Computed values

Task: estimate the r2SCAN+rVV10 result for Zn₇Cu (space group No. 69).
Answer: volume 13.6 Å³ per atom

Task: estimate the HSE06+D3 result for beta-InSe.
Answer: a 4.028 Å, lattice parameter c 17.24 Å, density 5.316 g/cc, average distance from each atom to its closest neighbor 2.640 Å, shortest center-to-vertex distance in the In coordination polyhedron 2.640 Å and longest In bond length in the first coordination shell 2.789 Å
Measurements on InSe (P63/mmc) find a = 4, c = 16.62 Å (powder, X-ray diffraction) and a density of 5.55 g/cm³ (hexagonal).

Task: estimate the r2SCAN+D3(BJ) result for Ga2SeS (space group P21/m).
Answer: calculated band gap 1.68 eV

Task: estimate the HSE result for LuFeNO (space group No. 123) (AFM ↑↑↓↓).
Answer: net magnetic moment μ 0.00 μB/atom

Task: estimate the HSE06+D3 result for C₂H₆O₂S (space group No. 63).
Answer: CBM effective mass 0.64 m₀

Task: estimate the HSE result for SiC (space group P3m1).
Answer: calculated band gap 2.63 eV
Experiment gives SiC (6H) a band gap of 3.03 eV (indirect; same value listed for 0 K and room temperature).

Task: estimate the MACE-MPA-0 (machine-learned potential) result for SrEu₄Mg (space group No. 123) (at the lattice parameters of SrCa₄Mg).
Answer: C44 18.29 GPa, Poisson's ratio (Hill) 0.222, polycrystalline P-wave velocity 2.607 km/s, polycrystalline shear wave velocity 1.559 km/s and Debye temperature from elastic constants 149.5 K

Q: What does r²SCAN give for CsIBr6 (space group C2/m) (remark: doubtful)?
A: The CBM effective mass is 0.37 m₀.

Q: What does GW (G0W0 from PBE) give for Li₂SrNb₂O₇ (space group No. 139) (-1% (001) biaxial strain)?
A: The calculated minimum direct energy gap is 3.534 eV.

Q: What does r²SCAN give for B5PAs3Sb (space group R3m) (-1% biaxial strain in the (0001) plane)?
A: The strain perpendicular to the (0001) plane is 0.225 %.

Task: estimate the DD-RSH-CAM+SOC result for Lu2Si2O7 (space group C2/m) (+3.38% shear strain between [001] and [010]).
Answer: calculated minimum direct energy gap 8.653 eV
Experimentally, unstrained Lu2Si2O7 (C2/m) has an optical gap of 7.15 eV (10 K, exciton peak in synchrotron VUV luminescence excitation).

Task: estimate the BEEF-vdW result for CrAu₅ (space group No. 12) (+2% uniaxial deformation along [001]).
Answer: electronic density of states near the Fermi level (within about 0.4 eV) 0.387 states/eV per atom and largest local spin magnetic moment μ_spin 3.705 Bohr magnetons

Task: estimate the HSE result for CsMnBr₃ (space group No. 194) ((0001)-plane biaxial strain: +2%, cell clamped out of plane) (remark: not the ground state).
Answer: CBM effective mass 1.13 m₀

Task: estimate the r²SCAN result for NdZnIn₃ (space group No. 107).
Answer: electronic density of states near the Fermi level (within about 0.2 eV) 1.065 states/eV per atom, spin polarisation near the Fermi level 77.34 % and largest local spin magnetic moment μ_spin 3.052 Bohr magnetons

Q: What does AM05 give for Fe5Ga (space group P4/mmm)?
A: The electronic density of states near the Fermi level (within about 0.2 eV) is 0.807 states/eV per atom, the spin polarisation near the Fermi level is -44.07 % and the largest local spin magnetic moment μ_spin is 2.518 Bohr magnetons.

Task: estimate the PET-OMat-S (machine-learned potential) result for ordered Cs₀.₅Rb₀.₅CdSb₀.₅P₀.₅ (space group No. 164) (remark: without LO-TO splitting).
Answer: ω_max(Γ) 182 cm⁻¹